| Compound | Space group | Case | Functional | Result | lab value |
|---|---|---|---|---|---|
| orthorhombic SrZrO₃ | Cmcm, orthorhombic | +1.8% shear, axes [100] and [001] | HSE06 hybrid DFT | calculated lowest direct bandgap 5.103 eV; strain energy per atom 1.251 meV atom⁻¹; σ_shear 1.607 GPa | - |
| Rb2SrSn2S4 | C2/m | - | r2SCAN+rVV10 | calculated lowest direct bandgap 1.163 eV | - |
| tetragonal BaMoS₄ | I4₁/a, tetragonal | (001)-plane biaxial strain: +0.8% | GGA-PBEsol | calculated lowest direct bandgap 1.016 eV | - |
| monoclinic Ti₂P₂O₉ | P2₁/c, monoclinic | under uniaxial strain of +0.8% in the [010] direction | DD-RSH-CAM | calculated lowest direct bandgap 7.407 eV | - |
| monoclinic NaSr₂Fe₂N₃ | C2/c, monoclinic | under uniaxial strain of -4.5% in the [100] direction | HSE06 hybrid DFT | calculated lowest direct bandgap 1.803 eV; maximum local spin moment 3.050 Bohr magnetons | - |
| cubic Rn | Im3̄m, cubic | - | HSE06+D3 | calculated lowest direct bandgap 6.064 eV; energy relative to fcc 4.88 meV atom⁻¹ | - |
| orthorhombic ordered Ga₀.₇₅Al₀.₂₅P₀.₂₅As₀.₇₅ | Pmm2, orthorhombic | under uniaxial strain of -3% in the [100] direction | r2SCANh | calculated lowest direct bandgap 1.820 eV | - |
| monoclinic Sr₂As₂O₂S₃ | C2/m, monoclinic | - | HSE06 hybrid DFT | calculated lowest direct bandgap 1.978 eV | - |
| C52H46O4 | P-1 | at 1 GPa | HSE06+D3(BJ) | calculated lowest direct bandgap 2.651 eV | - |
| rock-salt YN | - | - | HSE06 hybrid DFT | calculated lowest direct bandgap 1.550 eV | smallest direct gap 1.45 eV (powder, optical absorption edge) |
| trigonal InGaWO₆ | P3̄1c, trigonal | - | GGA-PBEsol | calculated lowest direct bandgap 2.745 eV | - |
| rhombohedral BaPb₂P₂O₈ | R3m, rhombohedral | - | HSE06 hybrid DFT | calculated lowest direct bandgap 5.132 eV | - |